| crystal | space group | expt. | functional | remark | energy of formation [eV/atom] |
|---|---|---|---|---|---|
| cubic Nb₃Sn | - | NbSn0.3333 (alloy, Pm-3n): formation enthalpy = -21.59 kJ/mol, or -0.1678 eV/atom (298 K, Knudsen effusion mass spectrometry at high temperature) | DFT-PBEsol | - | -0.2 |
| CrGa₆LaSc | F-43m | - | DFT-r2SCAN | doubtful: it includes the strain energy of another functional's geometry | -0.5 |
| NdNiAl4 | Cmcm | - | DFT-PBE | - | -0.5 |
| AlGaN₃Sc | P3m1 | - | DFT-PBE | doubtful: it includes the strain energy of another functional's geometry | -1.0 |
| ordered Ga₀.₈Al₀.₂P | I-4 | - | DFT-PBEsol | - | -0.4 |
| PdSi₄Ti | Amm2 | - | DFT-r2SCAN | doubtful: it includes the strain energy of another functional's geometry | -0.1 |
| Ti2MoCN2 | Imm2 | - | PET-MAD-S 1.6 (machine-learned potential) | - | -1.2 |
| AlC₂Ti₆Zn | P4/mmm | - | DFT-r2SCAN | - | -0.7 |